First-principles data

Crystal & Symmetry & Case & Method & Remark & Result & lab value \\
\hline
Mg3MnSe2Te2 & R3m & - & PET-OMat-S+D3(BJ) (machine-learned potential) & not the ground state; without LO-TO splitting & top optical phonon 315 cm⁻¹ & - \\
Sr2AlVO6 & Fm-3m, no. 225 & - & PET-MAD-S 1.6 (machine-learned potential) & - & bulk modulus 184 GPa & - \\
chalcopyrite copper gallium ditelluride & - & +3% strain along the [110] axis, no transverse cell relaxation & GGA-PBEsol & - & energy relative to the unstrained cell 7.034 meV/atom; uniaxial stress, positive in tension 2.731 GPa & - \\
Cd3ZnTe4 & I-42m & - & r²SCAN & - & lowest optical phonon at the zone centre (negative if imaginary) 38.95 cm⁻¹ & - \\
MgTiIrGa & F-43m, no. 216 & - & SCAN+rVV10 & doubtful & mean electron mass 1.26 electron masses & - \\
LuScCu2O2Te2 & P4mm & on the lattice of LuScCu2O2Se2 & B1WC & - & calculated smallest direct gap 2.683 eV & - \\
ScIn2AlN4 & R3m, no. 160 & biaxial ε_∥ = -1%, (0001) plane & WC & - & calculated band gap 1.45 eV & - \\
GaBr2I & P-1 & at 6 GPa & HSE06+D3 & - & calculated smallest direct gap 3.545 eV & - \\
bcc vanadium metal & - & - & vdW-DF3-opt1 & - & volume 13.0 Å³ per atom & volume 13.88 Å³/atom (diffraction) \\
MgPbSn2Te4 & P2/m, no. 10 & - & r²SCAN & - & lattice constant a 7.718 Å; lattice constant b 4.479 Å; lattice constant c 7.772 Å; density 6.415 g/cm³; mean distance to the nearest neighbour 3.113 Å; β of the conventional cell 109.3 ° & - \\
LaYZnAl & Imm2 & - & HSE & - & volume 25.5 Å³ per atom & - \\
GaAl4Sb5 & I-4m2, no. 119 & - & GGA-PBEsol & - & bulk modulus 53 GPa & - \\
K2MgCdP2 & P-4m2, no. 115 & - & PET-OMAD-S (machine-learned potential) & - & volume 24.6 Å³ per atom & - \\
cubic mercury(II) telluride & F-43m, no. 216 & biaxial ε_∥ = -3%, (001) plane & r²SCAN & - & volume 34.8 Å³ per atom & unstrained HgTe (F-43m): volume 34.01 Å³/atom (diffraction) \\
Al2PSb & R3m, no. 160 & - & MS-B86bl & - & calculated band gap 0.83 eV & - \\
NiAg5 & Cmmm, no. 65 & biaxial ε_∥ = +0.75%, (001) plane & DFT-LDA & - & density of states within about 0.2 eV of the Fermi level 0.394 states/eV per atom & - \\
Al2S3 (aluminium sulphide) & Imm2, no. 44 & - & r²SCAN & - & density 2.285 g/cm³; mean distance to the nearest neighbour 2.222 Å; lattice constant a 3.665 Å; lattice constant b 11.13 Å; lattice constant c 5.351 Å; mean distance from the S site to its first shell of neighbours 2.264 Å & Al2S3 (wurtzite): density 2550 kg/m³ \\
Sn2SeS3 & R-3m, no. 166 & +2.4% (0001) biaxial strain, out-of-plane dimension fixed & GGA-PBEsol & doubtful & mean electronic relative permittivity 7.873; long-wavelength refractive index (mean over directions) 2.806 & - \\
HfAu2 & I4/mmm, no. 139 & - & r²SCAN & - & volume 18.3 Å³ per atom & - \\
TaIr3Al2 & P4/mmm, no. 123 & - & SevenNet-0 (machine-learned potential) & - & bulk modulus 252 GPa & - \\
LuAlSi2O7 & C2 & - & BLYP & - & energy of formation -3.16 eV per atom & - \\
Y2NBi & P4/nmm & +2% biaxial strain in the (110) plane & r2SCAN+SOC & - & density of states within about 0.2 eV of the Fermi level 0.066 states/eV per atom; energy relative to the unstrained cell 10.13 meV/atom; mean in-plane stress, positive in tension 3.305 GPa & - \\
GeSi3 & Pmmn, no. 59 & +3% (001) biaxial strain, out-of-plane dimension fixed & r²SCAN & - & mean distance to the nearest neighbour 2.407 Å; shortest distance from Ge to its first shell of neighbours 2.442 Å; longest distance from Ge to its first shell of neighbours 2.455 Å & - \\
CrRh5 & Cmmm, no. 65 & - & PBEsol+DMFT & - & largest lasting moment of a d shell in the paramagnet 0.981 μB; largest instantaneous moment of a d shell 2.328 μB; mass enhancement of the quasiparticles 1.501 & - \\